Computed values

| Crystal | Symmetry | System | Functional | Remark | Result | experimental value |
|---|---|---|---|---|---|---|
| RuBi2 | Fm-3m | - | SCAN | - | formation energy 0.29 eV atom⁻¹ | - |
| Co3Ag2Cu2 | I4mm | - | r2SCAN meta-GGA | - | atomic volume 13.0 Å³/atom | - |
| Sb2S3 (antimony(III) sulfide) | R-3c | - | HSE06 hybrid DFT | - | atomic volume 29.4 Å³/atom | Sb2S3 (Pnma): volume 24.33 Å³/atom (225 K, diffraction) |
| BaPd3Ge | I4mm | - | PET-MAD-S 1.6 (machine-learned potential) | - | incompressibility 90 GPa | - |
| La4GeAsSe2 | P2/m | - | vdW-DF-C09 | doubtful: it includes the strain energy of another functional's geometry | formation energy -1.70 eV atom⁻¹ | - |
| MoCr4Al | F-43m | - | HSEsol | - | electronic DOS in a window of about ±0.2 eV centered on the Fermi energy 0.390 states/eV per atom; isotropic shear modulus μ (Hill approximation) 114.8 GPa; Young's modulus (Voigt–Reuss–Hill average) 301.9 GPa; elastic tensor component C11 392.4 GPa; elastic tensor component C12 209.6 GPa; elastic tensor component C44 133.8 GPa | - |
| MgAlInHfO6 | R3 | - | DFT (PBEsol) | without LO-TO splitting | top zone-centre optical mode 683 cm^-1 | - |
| Ta8Cd | I4/mmm | - | PET-OMAD-S (machine-learned potential) | - | atomic volume 17.9 Å³/atom | - |
| Hg3Zn5S6Se2 | P3m1 | - | Stillinger-Weber (force field) | without LO-TO splitting | top zone-centre optical mode 453 cm^-1 | - |
| Cd3In | Pm-3m | +0.8% biaxial strain in the (001) plane | DFT (PBEsol) | - | lowest q = 0 optical phonon frequency ν_opt (minus sign if imaginary) 58.84 cm^-1 | - |
| AgCuAl2Se4 | Pmm2 | - | WC | - | calculated energy band gap 0.68 eV | - |
| Nb4Au | Fmmm | +2.4% uniaxial strain along [001] | BLYP | - | electronic DOS in a window of about ±0.2 eV centered on the Fermi energy 0.873 states/eV per atom | - |